Q: What does rev-vdW-DF2 give for Ba<sub>3</sub>SrSn<sub>2</sub>S<sub>8</sub> (C2)?
A: The calculated minimum direct energy gap is 2.264 eV.

Task: estimate the HSE06 hybrid DFT result for low quartz (SiO<sub>2</sub>) (+1% uniaxial strain along [0001]).
Answer: calculated minimum direct energy gap 8.081 eV
Measurements on unstrained SiO2 (P42/mnm) find an optical gap of 8.75 eV (single crystal, 290 K, optical absorption threshold).

Q: What does DD-RSH-CAM give for LaC<sub>3</sub>O<sub>6</sub>H<sub>3</sub> (R3m) (on the lattice of LuC3O6H3)?
A: The calculated minimum direct energy gap is 8.288 eV.

Task: estimate the HISS result for NbCuSe<sub>2</sub> (P6<sub>3</sub>mc) (remark: doubtful).
Answer: calculated minimum direct energy gap 1.733 eV

Q: What does QSGW give for AlB<sub>4</sub>N<sub>5</sub> (I-4m2)?
A: The calculated minimum direct energy gap is 5.927 eV.

Q: What does HISS give for Ra<sub>2</sub>ZnWO<sub>6</sub> (Fm-3m)?
A: The calculated minimum direct energy gap is 5.413 eV, the harmonic mean of the directional hole effective masses is 0.991 m_e, the VRH shear modulus G is 49.64 GPa, the isotropic Young's modulus in the Voigt–Reuss–Hill (VRH) scheme is 133.4 GPa, the elastic stiffness coefficient c<sub>11</sub> is 165.0 GPa and the elastic stiffness coefficient c<sub>12</sub> is 131.2 GPa.

Task: estimate the HSE06 hybrid DFT result for RbKLi<sub>2</sub>Se<sub>2</sub> (P4mm) (-3% biaxial strain in the (110) plane).
Answer: calculated minimum direct energy gap 3.587 eV

Task: estimate the r2SCAN0 result for wurtzite AlP (P6<sub>3</sub>mc).
Answer: calculated minimum direct energy gap 4.234 eV
Measurements on AlP (F-43m) find a smallest direct gap of 3.6 eV (298 K).